DFT results

Q: What does LDA give for double perovskite Ba2LuTaO6 (compare: mixture)?
A: The theoretical Eg (LDA) is 3.29 eV.

Q: What does LDA give for K2AgF6 (C2/m) (compare: mixture)?
A: The theoretical Eg (LDA) is 0.15 eV.

Q: What does LDA give for LiRuIn2 (Fm-3m) (compare: mixture)?
A: The theoretical Eg (LDA) is 0.00 eV.

Task: estimate the LDA result for WNiIr (P21/m) (compare: mixture).
Answer: theoretical Eg (LDA) 0.00 eV

In the lab, BeAl2O4 (Pnma) shows a band gap of 9.0 eV (single crystal, 300 K, estimate from VUV reflection and luminescence excitation spectra).
Q: What does LDA give for BeAl2O4 (Fd-3m) (compare: structure)?
A: The theoretical Eg (LDA) is 6.96 eV.

Q: What does LDA give for YPt2Al (P63/mmc) (compare: mixture)?
A: The theoretical Eg (LDA) is 0.00 eV.

Q: What does LDA give for Zr4IrSi4 (C2/m) (compare: mixture)?
A: The theoretical Eg (LDA) is 0.00 eV.

Task: estimate the LDA result for TiMoB4 (P6/mmm) (compare: mixture).
Answer: theoretical Eg (LDA) 0.00 eV

Task: estimate the LDA result for BaCu2Sn2 (C2/m) (compare: mixture).
Answer: theoretical Eg (LDA) 0.00 eV

Task: estimate the LDA result for tetragonal RbCrF3 perovskite (compare: mixture).
Answer: theoretical Eg (LDA) 0.57 eV

Q: What does LDA give for SmAg4In (F-43m) (compare: mixture) (remark: 4f levels left out)?
A: The theoretical Eg (LDA) is 0.00 eV.

Task: estimate the LDA result for La2CBr2 (P-3m1) (compare: mixture).
Answer: theoretical Eg (LDA) 0.17 eV

Task: estimate the LDA result for LiRhSiO4 (Imma) (compare: mixture).
Answer: theoretical Eg (LDA) 1.61 eV

Task: estimate the LDA result for Cs2ThBr6 (Fm-3m) (compare: mixture).
Answer: theoretical Eg (LDA) 3.97 eV

Q: What does LDA give for NaInF4 (I41/amd) (compare: structure)?
A: The theoretical Eg (LDA) is 3.75 eV.

Task: estimate the LDA result for ZnTi(BO3)2 (R-3) (compare: mixture).
Answer: theoretical Eg (LDA) 2.72 eV